Computed values

r²SCAN gives a random solid solution of Cu2Cd0.125Zn0.875GeS4 in No. 31 an E_form of -0.55 eV/atom.
r²SCAN predicts that a random solid solution of HfxV1−xO2 (x = 0.75) in No. 14 has an E_form of -3.46 eV/atom.
r²SCAN predicts that a random solid solution of SrZnAsxSb1−xF (x = 0.233) in No. 129 has an E_form of -2.01 eV/atom.
r²SCAN predicts that GdCu2 in No. 74 has an E_form of -0.20 eV/atom.
r²SCAN gives a random solid solution of ScNbxTa1−xO4 (x = 0.25) in No. 13 an E_form of -3.45 eV/atom.
r²SCAN gives BaCu8P4 in No. 87 an E_form of -0.35 eV/atom.
r2SCAN+U predicts that pyrolusite (manganese(IV) oxide) has an E_form of -1.84 eV/atom. Experiment gives it a formation enthalpy of -520 kJ/mol (298 K, Kubaschewski thermochemical tables).
r²SCAN predicts that a random solid solution of Al4C2.625Si0.375 in No. 166 (remark: The cell didn't keep the structure that is given, since its atoms lie 0.31 Å (rms) from their sites, so its values are those of a distorted form) has an E_form of -0.06 eV/atom.
r2SCAN+rVV10 predicts that a random solid solution of MgxMn1−xTe (x = 0.75) in No. 186 has an E_form of -0.90 eV/atom.
r²SCAN predicts that a random solid solution of Ba2YRu0.75Ir0.25O6 in No. 225 has an E_form of -2.72 eV/atom.
r²SCAN gives a random alloy of Co0.746Cu0.254 in Fm-3m an E_form of 0.10 eV/atom.
r²SCAN gives a random solid solution of YxLa1−xB4 (x = 0.75) in No. 127 an E_form of -0.64 eV/atom.
r²SCAN predicts that a random solid solution of ScPtxNi1−xSn (x = 0.476) in No. 189 has an E_form of -0.85 eV/atom.
r²SCAN predicts that Bi2FeSbO8 in Cmmm has an E_form of -1.25 eV/atom.
r²SCAN predicts that a random solid solution of RuxIr1−xO2 (x = 0.75) in No. 136 has an E_form of -1.14 eV/atom.
r²SCAN gives a random solid solution of LaLuxRh1−xO3 (x = 0.25) in No. 62 an E_form of -2.73 eV/atom.
r²SCAN predicts that Sr2Au3Ga5 in No. 72 has an E_form of -0.62 eV/atom.
r²SCAN predicts that a random alloy of Zr0.5Hf0.5VSi in P4/nmm has an E_form of -0.80 eV/atom.
r2SCAN+U predicts that a random alloy of Sr3Fe3Nb0.4Sb0.6Si2O14 in P321 has an E_form of -2.67 eV/atom.
r²SCAN predicts that a random solid solution of (GaxCo1−x)2O3 (x = 0.625) in No. 12 has an E_form of -1.73 eV/atom.
r²SCAN predicts that spinel MnSc2Se4 has an E_form of -1.68 eV/atom.
r²SCAN predicts that Zn8Se7S in F-43m has an E_form of -0.86 eV/atom.
r2SCAN+rVV10 predicts that FeTaTe3 in No. 11 has an E_form of -0.31 eV/atom.
r²SCAN gives boron nitride in No. 216 an E_form of -1.32 eV/atom. In experiments on BN (F-43m), the formation enthalpy is -266.8 kJ/mol (cubic (c-BN), 298 K, fluorine combustion calorimetry).